First-principles data

| Crystal | Space group | Method | Result | lab value |
|---|---|---|---|---|
| LaIBr<sub>2</sub> | P2<sub>1</sub>/m, monoclinic | a fit to the RPA's screening (on r²SCAN's bands) | inverse range of the screening 1.22 Å⁻¹ | - |
| Li2SrMgSb2 | P3m1 | r2SCAN | formation energy -0.92 eV per atom | - |
| AgYTe<sub>2</sub> | P-42<sub>1</sub>m, tetragonal | HSE06+D3 | calculated band gap 1.38 eV | - |
| Zn<sub>3</sub>Sc | P6<sub>3</sub>/mmc, hexagonal | r²SCAN+rVV10, from the Fermi surface | mean plasma frequency 4.78 eV | - |
| 1T-titanium(IV) telluride | P-3m1, trigonal | r2SCAN | calculated band gap 0.00 eV | band gap = 0 eV (metallic, no gap) |
| Mo<sub>2</sub>YCsO<sub>8</sub> | P2/c, monoclinic | HSE06 | static dielectric constant 10.7 | - |
| RhPS | P2<sub>1</sub>3, cubic | a calculation of effective masses (r²SCAN on HSE06's structure, without spin-orbit coupling) | hole mass in the lightest direction 0.45 mₑ; hole mass in the heaviest direction 0.45 mₑ; holes' distance to the next band at their edge 0.29 eV; electrons' least distance to the next band, among the states near their edge 0.14 eV; holes' least distance to the next band, among the states near their edge 0.00 eV; distance from the electrons' edge to the other spin's 0.00 eV | - |
| Sc<sub>4</sub>Ge<sub>2</sub>C | I4/mmm, tetragonal | r2SCAN | formation energy -0.89 eV per atom | - |